ZrCo3B2 (R-3m): calculated and measured properties

Lattice constant a. Calculations give 8.402 Å with PBE and 8.343 Å with r²SCAN. In the lab it is 8.427 Å (polycrystal, powder XRD).

Lattice constant c. Calculations give 8.998 Å with r²SCAN and 9.033 Å with PBE. Experiment gives 9.128 Å (polycrystal, powder XRD).